Calculated properties

Crystal, Space group, System, Method, Remark, Volume [Å3/atom], experiment
C2 Ge3 Sn1, P3m1, -0.8% biaxial strain in the (0001) plane, OFR2, -, 17, -
LaRuAs2, R-3m, -, TM, -, 20, -
As3 F4 O4 Sb1, P1, -, vdW-DF3-opt1, -, 16, -
Al2 Fe1 Ir2 Pd1 Ti2, P-4m2, +1% biaxial strain in the (001) plane, SevenNet-l3i5 (machine-learned potential), -, 14, -
Cd1 Hg1 S1 Te1, R3m, -3.6% biaxial strain in the (10-10) plane, MACE-MPA-0 (machine-learned potential), -, 31, -
Cs2 Ge1 Hg1 Se4, I-42m, -, PET-OMAD-S (machine-learned potential), -, 31, -
C2 Si1 Ti1, P63mc, -4.5% biaxial strain in the (10-10) plane, PBEsol, -, 11, -
Al5 Cu2 Ru3, P2/m, -, HSE06, -, 13, -
rutile PbO2, -, -1.2% biaxial strain in the (100) plane, HSE06, -, 14, unstrained PbO2 (P42/mnm): volume 13.88 Å³/atom (diffraction)
ScTi2Fe3, P4/mmm, -, PET-OMat-S (machine-learned potential), -, 14, -
Cu2 Ge1 S3 Se1 Sr1, P1, -, MS0, -, 22, -
ZrTiAu, I4mm, -, PBEsol, -, 18, -
Ag1 B1 Se2, I-42d, -, PBEsol, -, 19, -
ZnIn2GeN4, I-42m, -, PET-OMAD-S+D3(BJ) (machine-learned potential), -, 13, -
Sc2MnAuC, P4/mmm, -, r2SCAN, not the ground state, 16, -
Hf1 In6 Mg2 Zr3, I4mm, at 3 GPa, TM, -, 21, -